We ran PET-OMat-S (machine-learned potential) on NiAg3 [P-6m2] (remark: without LO-TO splitting) and found that its top zone-centre optical mode is 214 1/cm.

We ran EAM (force field) on hcp Ru [P6₃/mmc, #194] (at a pressure of 9 GPa) (remark: without LO-TO splitting) and found that its top zone-centre optical mode is 310 1/cm.

When TiSiC2 [P-4m2] (+1% biaxial strain in the (110) plane) is calculated with GGA-PBEsol, the hole eff. mass (directional harmonic avg.) is 1.157 m0, the VRH shear modulus G is 55.12 GPa, the Hill-averaged Young's modulus is 150.4 GPa, the energy difference ΔE with respect to the unstrained lattice is 1.157 meV per atom and the average in-plane normal stress (+ tensile, − compressive) is 1.651 GPa.

We ran LDA on rock-salt NaBr and found that its computed band gap Eg is 4.06 eV. Measurements on it find a band gap of 7.1 eV.

When zinc-blende ZnS ((001) biaxial strain, ε = +0.8%) is calculated with GW (G0W0@PBE), the computed band gap Eg is 3.31 eV. When unstrained ZnS (zincblende, F-43m) is measured, the band gap is 3.68 eV (300 K).

When ordered Sc₀.₅In₀.₅N [P4̄m2, #115] ((001) biaxial strain, ε = +2%) is calculated with GGA-PBEsol, the perpendicular strain ε⊥ along the (001) normal is -3.114 %.

When Ba₂NH [R3̄m, #166] is calculated with GGA-PBEsol, the bulk modulus K is 37 GPa.

We ran GGA-PBEsol on cubic InP [F4̄3m, #216] and found that its hole eff. mass (directional harmonic avg.) is 0.112 m0, its VRH shear modulus G is 31.99 GPa, its Hill-averaged Young's modulus is 82.64 GPa, its C11 is 93.25 GPa, its C12 is 52.50 GPa and its C44 is 43.30 GPa. When InP (F-43m) is measured, the hole mass is 0.4 m_e (298 K), the shear modulus is 33 GPa, the Young's modulus is 86 GPa, the C11 is 102.2 GPa (single crystal, 298 K), the C12 is 57.6 GPa (cubic ZnS structure) and the C44 is 46 GPa (single crystal, 298 K).

When rock-salt SnTe [Fm3̄m, #225] is calculated with GGA-PBE, the V/N is 33.2 Å^3/atom. When it is measured, the volume is 31.55 Å³/atom (diffraction).

We ran revPBE on RhNb [P6₃/mmc, #194] and found that its computed band gap Eg is 0.00 eV. Measurements on RhNb (L1_0, P4/mmm) find a band gap of 0 eV (a metal, no gap).

When Sn₂SrSb₂ [P3̄m1, #164] is calculated with PET-MAD-S 1.6 (machine-learned potential), the C11 is 45.87 GPa, the C12 is 52.95 GPa, the C13 is 17.67 GPa, the C33 is 55.00 GPa and the C44 is 14.95 GPa.

When 2H-Si₀.₅Ge₀.₅ ((0001) biaxial strain, ε = -0.8%) is calculated with HSE06@PBE, the computed min. direct gap is 1.228 eV.

When ScInAl2N4 [P4mm] (on the lattice of ScGaAl2N4) is calculated with MS2, the computed min. direct gap is 1.004 eV.

When ordered Rb₀.₅K₀.₅Cl [P4/mmm, #123] is calculated with GGA-PBE, the V/N is 35.0 Å^3/atom.

We ran GGA-PBEsol on ordered Cd₀.₅Zn₀.₅Se [P3m1, #156] and found that its VRH shear modulus G is 19.64 GPa, its Hill-averaged Young's modulus is 52.82 GPa, its C11 is 80.99 GPa, its C12 is 44.19 GPa and its C13 is 38.73 GPa.

We ran WC on AuGa2 [Fm-3m] (at 10 GPa) and found that its V/N is 17.4 Å^3/atom. Experiment gives AuGa2 (Fm-3m) at ambient pressure a volume of 18.57 Å³/atom (diffraction).

When YTlS₂ [R3̄m, #166] is calculated with GGA-PBE (remark: doubtful), the me* is 0.99 m0.

When YKSe₂ [R3̄m, #166] (keeping the KYS₂ lattice) is calculated with LDA, the hole eff. mass (directional harmonic avg.) is 0.358 m0.

We ran LDA (VWN) on rock-salt KI (at a pressure of 4 GPa) and found that its computed band gap Eg is 4.20 eV. In the lab, KI (NaCl structure, Fm-3m) at ambient pressure shows a band gap of 6.07 eV.

We ran vdW-DF-cx on AlInNSb [R3m, #160] and found that its density of states N(E) averaged over approximately EF ± 0.2 eV is 0.222 states/eV per atom.

When antiperovskite Sr3NSb [Pm-3m] is calculated with GGA-PBEsol, the theoretical density is 4.903 g/cm^3, the average nearest-neighbor distance is 2.778 Å, the lattice parameter along the a axis is 5.130 Å and the mean bond length between the Sr site and its 2 nearest neighbours is 2.565 Å. In experiments on it, a = 5.173 Å (cubic antiperovskite).

When purple plague (AuAl2) [Fm-3m] (+0.8% biaxial strain in the (110) plane) is calculated with PET-OMat-S (machine-learned potential), the lowest zone-center optical phonon frequency (negative if imaginary) is 200.9 1/cm.

We ran GGA-PBEsol on ordered ZnS₀.₅Te₀.₅ [R3m, #160] (remark: doubtful: the gap is so narrow that the bands may be inverted) and found that its hole eff. mass (directional harmonic avg.) is 0.184 m0.

When MoPt [Pmma] is calculated with GGA-PBEsol (remark: without LO-TO splitting), the top zone-centre optical mode is 227 1/cm.